Calculated properties

When ThRu2 in Fd-3m (+1% biaxial strain in the (001) plane) is calculated with DFT (PBEsol) (remark: doubtful: the average over energy may be far from the value at the Fermi level itself, and can even change the other way), the electronic DOS in a window of about ±0.2 eV centered on the Fermi energy is 1.194 states/eV per atom.

When NaMgNdHg in F4̄3m, cubic (under uniaxial strain of +1% in the [001] direction) is calculated with DFT (PBEsol) (remark: not the ground state), the electronic DOS in a window of about ±0.2 eV centered on the Fermi energy is 2.364 states/eV per atom, the average electron speed at the Fermi level is 1.230 10⁵ m/s, the degree of spin polarisation around E_F is 58.32 %, the highest spin magnetic moment among all atomic sites is 3.288 μB, the strain energy is 0.103 meV atom⁻¹ and the axial stress under uniaxial loading (tensile positive) is 0.145 GPa.

When Zr₂MoRu₃Si₃ in Amm2, orthorhombic is calculated with DFT (PBE), the electronic DOS in a window of about ±0.2 eV centered on the Fermi energy is 0.575 states/eV per atom.

We ran DFT (PBEsol) on SiTi in I4̄m2, tetragonal and found that its electronic DOS in a window of about ±0.2 eV centered on the Fermi energy is 0.404 states/eV per atom and its average electron speed at the Fermi level is 3.967 10⁵ m/s.

We ran DFT (LDA) on B2 RhAl in Pm3̄m, cubic (at 5 GPa) and found that its electronic DOS in a window of about ±0.2 eV centered on the Fermi energy is 0.246 states/eV per atom and its average electron speed at the Fermi level is 6.032 10⁵ m/s.

We ran DFT (PBE) on AuCuSnBi in P3m1, trigonal and found that its electronic DOS in a window of about ±0.2 eV centered on the Fermi energy is 0.450 states/eV per atom, its average electron speed at the Fermi level is 7.751 10⁵ m/s, its isotropically averaged Drude plasma energy is 7.224 eV, its intraband plasma frequency ω_p (E ∥ ab) is 7.655 eV, its ħω_p,c is 6.274 eV and its direction-averaged ρλ is 10.31 10⁻¹⁶ Ω m².

We ran AM05 on InGaSb₂ in Cm, monoclinic and found that its electronic DOS in a window of about ±0.2 eV centered on the Fermi energy is 0.392 states/eV per atom.

When ZrMoSe₅ in I4mm, tetragonal is calculated with PW91, the electronic DOS in a window of about ±0.2 eV centered on the Fermi energy is 0.634 states/eV per atom.

We ran LAK on ZrTaNb2N4 in P3m1 and found that its electronic DOS in a window of about ±0.2 eV centered on the Fermi energy is 0.228 states/eV per atom.

When ZnAl₂CGe in P3m1, trigonal (at 8 GPa) is calculated with rSCAN, the electronic DOS in a window of about ±0.2 eV centered on the Fermi energy is 0.356 states/eV per atom.

When Zr₃Cu₄Ge₂ in P6̄2m, hexagonal (under uniaxial strain of +2% in the [11̄00] direction) is calculated with r2SCAN+rVV10, the electronic DOS in a window of about ±0.2 eV centered on the Fermi energy is 0.360 states/eV per atom.

When NiPt in R3̄m, rhombohedral (+2.4% [0001] uniaxial strain, lateral dimensions fixed) is calculated with DFT (LDA), the electronic DOS in a window of about ±0.2 eV centered on the Fermi energy is 1.641 states/eV per atom, the average electron speed at the Fermi level is 3.179 10⁵ m/s, the degree of spin polarisation around E_F is -61.47 % and the highest spin magnetic moment among all atomic sites is 0.740 μB. Measurements on unstrained Ni0.5Pt0.5 (alloy, Fm-3m) find an ordered moment of 0.28 μB (for Ni, magnetic diffuse neutron scattering).

We ran DFT (PBE) on ThCr2Si2-type LaCo₂Si₂ and found that its electronic DOS in a window of about ±0.2 eV centered on the Fermi energy is 0.798 states/eV per atom, its isotropically averaged Drude plasma energy is 3.886 eV, its intraband plasma frequency ω_p (E ∥ ab) is 3.184 eV, its ħω_p,c is 5.003 eV, its direction-averaged ρλ is 13.53 10⁻¹⁶ Ω m² and its ρλ perpendicular to the c-axis is 17.82 10⁻¹⁶ Ω m².

We ran DFT (LDA) on tetragonal BaFe₂As₂ in I4/mmm, tetragonal (ε_biax = +2.4% in the (001) plane, all other strains zero) and found that its electronic DOS in a window of about ±0.2 eV centered on the Fermi energy is 0.608 states/eV per atom.

We ran SCAN on NbP in P6̄m2, hexagonal (-0.75% equibiaxial strain in (101̄0)) and found that its electronic DOS in a window of about ±0.2 eV centered on the Fermi energy is 0.253 states/eV per atom, its average electron speed at the Fermi level is 3.377 10⁵ m/s, its strain energy is 2.233 meV atom⁻¹ and its mean in-plane normal stress in the tension-positive convention is -2.802 GPa.

We ran DFT (PBE) on NbMo in P2/m, monoclinic and found that its electronic DOS in a window of about ±0.2 eV centered on the Fermi energy is 0.634 states/eV per atom.

We ran DFT (r2SCAN) on NiAl₃ in Cmmm, orthorhombic and found that its electronic DOS in a window of about ±0.2 eV centered on the Fermi energy is 0.375 states/eV per atom.

We ran LAK on B2 CoAl and found that its electronic DOS in a window of about ±0.2 eV centered on the Fermi energy is 0.342 states/eV per atom and its average electron speed at the Fermi level is 3.340 10⁵ m/s.

When PdS₂ in P3̄m1, trigonal is calculated with DFT (LDA), the electronic DOS in a window of about ±0.2 eV centered on the Fermi energy is 0.334 states/eV per atom and the energy per atom referenced to the Pbca structure is 30.69 meV atom⁻¹.

When TaVS₂Se₂ in P3m1, trigonal is calculated with PBE+D3(BJ), the electronic DOS in a window of about ±0.2 eV centered on the Fermi energy is 0.607 states/eV per atom, the degree of spin polarisation around E_F is -20.24 % and the highest spin magnetic moment among all atomic sites is 0.800 μB.

We ran BLYP on HgNiO2 in R-3m and found that its electronic DOS in a window of about ±0.2 eV centered on the Fermi energy is 0.524 states/eV per atom and its average electron speed at the Fermi level is 2.925 10⁵ m/s.

We ran rev-vdW-DF2 on TiWN in Cm, monoclinic (-1.5% equibiaxial strain in (001)) and found that its electronic DOS in a window of about ±0.2 eV centered on the Fermi energy is 0.360 states/eV per atom.

We ran DFT (PBE) on LaBiTi2O6 in P4/mmm (at 12 GPa) and found that its electronic DOS in a window of about ±0.2 eV centered on the Fermi energy is 0.543 states/eV per atom.

When Al4C2Ge in R3m (at 3 GPa) is calculated with DFT (PBE), the electronic DOS in a window of about ±0.2 eV centered on the Fermi energy is 0.272 states/eV per atom.

We ran DFT (r2SCAN) on Re2SSe2Te in P3m1 and found that its electronic DOS in a window of about ±0.2 eV centered on the Fermi energy is 0.582 states/eV per atom, its degree of spin polarisation around E_F is 41.32 % and its highest spin magnetic moment among all atomic sites is 0.571 μB.

We ran optB86b-vdW on Co₄HfZrSi₄ in C2/m, monoclinic (under uniaxial strain of -3% in the [100] direction) and found that its electronic DOS in a window of about ±0.2 eV centered on the Fermi energy is 0.571 states/eV per atom.

We ran DFT (PBEsol) on delta-TaN in Fm-3m and found that its electronic DOS in a window of about ±0.2 eV centered on the Fermi energy is 0.402 states/eV per atom.

We ran DFT (PBE) on Ta₂VC₃ in Immm, orthorhombic (+1.2% equibiaxial strain in (001)) and found that its electronic DOS in a window of about ±0.2 eV centered on the Fermi energy is 0.462 states/eV per atom, its strain energy is 5.550 meV atom⁻¹ and its mean in-plane normal stress in the tension-positive convention is 7.460 GPa.

When Hf₂TiSe₄Te₂ in P3m1, trigonal (+2.4% equibiaxial strain in (0001)) is calculated with r2SCAN+rVV10 (remark: doubtful), the electronic DOS in a window of about ±0.2 eV centered on the Fermi energy is 0.100 states/eV per atom.

When CoNiGeSi in Pm (-1.6% uniaxial strain along [100]) is calculated with RPBE, the electronic DOS in a window of about ±0.2 eV centered on the Fermi energy is 0.383 states/eV per atom, the strain energy is 0.906 meV atom⁻¹ and the axial stress under uniaxial loading (tensile positive) is -1.579 GPa.

We ran LDA (VWN) on TiSnTe₄ in P2/m, monoclinic (+2% [010] uniaxial strain, lateral dimensions fixed) and found that its electronic DOS in a window of about ±0.2 eV centered on the Fermi energy is 0.584 states/eV per atom.

We ran WC on CoNi₃Ge₂Si₂ in Pm, monoclinic and found that its electronic DOS in a window of about ±0.2 eV centered on the Fermi energy is 0.281 states/eV per atom.